InS, sheet, +0.75% uniaxial strain in its plane, at right angles to a shortest lattice vector
functional: HSE06@PBE
computed direct gap Eg,dir: 2.852 eV

ordered Ge₀.₃Si₀.₇ (Cm, monoclinic), ε_[100] = -1.2%, uniaxial
functional: GFN1-xTB (tight binding)
remark: doubtful: the gap is so narrow that the bands may be inverted
hole effective mass (harmonic mean over directions): 0.225 mₑ

Mg₃Zn₂CdO₆ (Pm, monoclinic), ε_[010] = -2.4%, uniaxial
functional: r2SCAN
ΔE vs. the undeformed cell: 2.747 meV atom⁻¹
applied uniaxial stress (σ > 0 for tension): -2.892 GPa

alpha-Si3N4 (P31c), +4.5% shear strain between [11-20] and [0001]
functional: PBE0
computed bandgap: 6.78 eV
expt.: unstrained Si3N4 (P31c): optical gap 5.6 eV (powder, diffuse reflectance edge)